(001) orthorhombic BaCrO4 surface (space group Cmcm), 15.9 Å thick film / TASK / calculated energy band gap 3.12 eV; vs expt.: bulk BaCrO4 (Pnma): band gap = 2.63 eV (powder, UV-visible diffuse reflectance)
Ca2CoNiN2 (space group Pmmm), Fe substituting for Co, 1 in 4 / SevenNet-l3i5 (machine-learned potential) / ΔE_sub 0.22 eV
monoclinic GeIn6N8Zn (space group Pm), neutral antisite Ge on the In sublattice (Ge_In) (site 6 of 6), vs. pure elements, 32 atoms/cell / rev-vdW-DF2 (remark: doubtful: it includes the strain energy of another functional's geometry) / formation energy E_f -0.51 eV
Li3ScB2O6 (space group P21/c), F substituting for O (site 3 of 3), 1 in 24 / PBEsol / net spin magnetization integrated over the cell 0.943 Bohr magnetons / maximum local spin moment 0.201 Bohr magnetons
orthorhombic NbO10Ta2V (space group Amm2), neutral vanadium interstitial, cell size N_atoms = 28 / OFR2 / net spin magnetization integrated over the cell 5 Bohr magnetons / maximum local spin moment 1.842 Bohr magnetons
rhombohedral AgBr6Na2Sb (space group R3), neutral Na interstitial (Na_i), cell size N_atoms = 30 / AM05 / calculated max. energy gap near EF 1.906 eV / calculated energy of the lowest unoccupied state relative to the highest occupied state 0.000 eV
trigonal Al8Hf3Sc (space group P3m1), neutral Al-site vacancy (V_Al) (site 3 of 4), cell size N_atoms = 36 / HSE06 / DOS within ~0.4 eV of EF 0.419 states/eV per atom
(001) monoclinic BiInSn3 surface (space group P2_1/m), 8.7 Å thick film / PBEsol / DOS within ~0.2 eV of EF 0.556 states/eV per atom
(11-20) rhombohedral CoNiPd2 surface (space group R3m), 6.6 Å thick film / r2SCAN / vacuum work function 4.46 eV
TiRu6Si5 (space group Cmmm), (010) surface, 6.2 Å film / r²SCAN+SOC (remark: doubtful: it includes the strain energy of another functional's geometry) / specific surface energy 1.82 J m⁻²
orthorhombic As2La3P (space group Immm) / SevenNet-l3i5 (machine-learned potential) (remark: without LO-TO splitting) / maximum zone-center phonon frequency (no LO-TO splitting) 201 1/cm
(0001) rhombohedral Mg3O8V2 surface (space group R-3m), 4.6 Å thick film / MS2 / E_vac − E_CBM 3.32 eV